Ag₂GeS₃ in Cmc2₁, No. 36 / rev-vdW-DF2 / a-axis length: 11.772 angstrom / lattice constant b: 7.016 angstrom / length of lattice vector c: 6.512 angstrom; vs measured: a = 11.788, b = 7.075, c = 6.343 Å (300 K, synchrotron powder XRD, on the paper's own axes)